Calculations on monoclinic lanthanum cobalt manganite with hybrid DFT (HSE06) yield an a-axis length of 5.490 angstrom, a unit cell dimension b of 5.519 angstrom, a unit-cell edge length c of 9.483 angstrom, a volumetric mass density of 6.891 g cm⁻³, an avg. NN distance rNN of 2.017 angstrom and a cell angle beta (conventional cell) of 125.1 degrees. Measurements on it find a = 5.526, b = 5.485 Å (polycrystal, 295 K, X-ray powder diffraction, on the paper's own axes). With hybrid DFT (HSE06), we obtain for a neutral C self-interstitial (C_i) in Ni6In2C (Fm-3m) (36-atom cell, from the pure elements) (remark: doubtful: it includes the strain energy of another functional's geometry) an E_form of 0.7 eV. Calculations on a (001) slab of calcium nitride fluoride (Ca2NF) (Fd-3m) (12.3 Å film) with hybrid DFT (HSE06) yield an EA of 1.3 eV. Calculations on CoMoAs2 (P63/mmc) with DFT (r2SCAN) yield an a-axis length of 3.443 angstrom, a unit-cell edge length c of 11.54 angstrom, a volumetric mass density of 8.538 g cm⁻³, an avg. NN distance rNN of 2.408 angstrom and a minimum distance between any two atoms of 2.356 angstrom. With DFT (LDA), we obtain for the (001) surface of KBH4 (P42/nmc) (9.8 Å film) an E_surf of 0.2 J/m². Calculations on a neutral Ru vacancy (next to 2 Al and 6 Ti) in Ti2Ru3RhAl2 (Pmm2) (32-atom cell, from the pure elements) with DFT-PBEsol yield an E_form of 2.6 eV. With DFT-PBEsol, we obtain for a (100) slab of ordered Si0.5Ge0.25Sn0.25 (Ama2) (8.0 Å film, hydrogen-capped) an EA of 3.7 eV. With vdW-DF2, we obtain for a vanadium-for-Nb substitution (site 1 of 2) in Hf2ZrNb2S10 (P3m1) (1 in 6) an electronic DOS in a window of about ±0.4 eV centered on the Fermi energy of 0.311 states/eV per atom, a spin polarization near the Fermi level of 10.10 %, a total spin moment per cell of 2.74 μ_B and a maximum local spin moment of 2.019 μ_B.